Crystal; Symmetry; Case; Functional; Remark; Result; observed
RhCu11; C2/m; -; GFN1-xTB (tight binding); -; "modulus of rigidity (Hill average) 21.86 GPa; E_VRH 60.09 GPa; Poisson's ratio (Voigt–Reuss–Hill average) 0.375; longitudinal wave velocity of the polycrystalline aggregate 3.687 km/s; polycrystalline transverse sound velocity 1.651 km/s; θ_D from elastic constants 231.0 K"; -
Al2GaP2As; I4mm; (110)-plane biaxial strain: +1.5%; r2SCAN; -; lattice strain perpendicular to the (110) planes -0.942 %; -
CoAgCu5; R3m; -; EAM (force field); without LO-TO splitting; highest Γ-point phonon frequency 278 cm-1; -
C7H9NO2S; P1; at 3 GPa; SCAN+rVV10; -; calculated bandgap energy 4.1 eV; -
TiWCSi; R3m; -; SOGGA11; -; formation energy per atom -0.5 eV atom⁻¹; -
C6H9InF3NO; P2_1/c; -; rVV10; without LO-TO splitting; highest Γ-point phonon frequency 3449 cm-1; -
Cs2SnBrCl3I2; Amm2; -; evGW0@r²SCAN; -; calculated bandgap energy 3.7 eV; -
NpSn3; Pm-3m; -; PBEsol; -; "a 4.566 Å; crystal density 10.35 g/cc; ⟨d_NN⟩ 3.229 Å; minimum first-shell distance around Np 3.229 Å; maximum first-shell Np–neighbour separation r_max 3.229 Å"; a = 4.627 Å (diffraction)